DFT results

At the DFT (LDA) level, a 2D slab of FeMnBr$_4$ (uniaxial strain of +2% in the sheet plane, transverse to the shortest primitive vector) (remark: doubtful: it includes the strain energy of another functional's geometry) shows a strain energy of 5.047 meV per atom.

According to DFT-PBEsol, RuCuAl2 (Cmmm) (-0.5% biaxial strain in the (100) plane) has a density of states N(E) averaged over approximately E$_F$ ± 0.4 eV of 0.309 states/eV per atom, a strain energy of 0.476 meV per atom and an average in-plane stress (tensile positive) of -1.058 GPa.

At the DFT (LDA) level, ferroelectric LiNbO3 (R3c) (-1% biaxial strain in the (10-10) plane) shows a volume per atom of 10.1 Å^3/atom. Measurements on unstrained LiNbO3 (R3c) find a volume of 10.55 Å³/atom (diffraction).

At the DFT-PBEsol level, zinc-blende Si$_{0.5}$Ge$_{0.5}$ (F-43m) (+1.5% biaxial (001) strain at constant perpendicular cell length) (remark: without LO-TO splitting) shows a highest optical phonon frequency at Γ of 394 cm⁻¹. Experimentally, Si0.5Ge0.5 (diamond-type random alloy, Fd-3m) has a highest zone-centre phonon of 490 cm⁻¹ (film, 300 K, Raman scattering).

At the SCAN level, Hg$_4$S$_2$SeTe (P3m1) (remark: doubtful: it includes the strain energy of another functional's geometry) shows an E$_f$ of -0.19 eV/atom.

According to rSCAN, cubic SnCaO$_3$ has a minimum optical phonon frequency ω$_{min}$ at the Γ point (imaginary modes negative) of -134.7 cm⁻¹.

At the DFT-PBEsol level, ordered Mg$_{0.25}$Zn$_{0.75}$O (P3m1) (uniaxially strained by +3% along [0001]) shows a strain energy of 4.448 meV per atom and a σ (uniaxial, tension positive) of 4.333 GPa.

According to SevenNet-0 (machine-learned potential), BaPt5 (P6/mmm) (+0.75% biaxial strain in the (0001) plane) has a volume per atom of 20.1 Å^3/atom.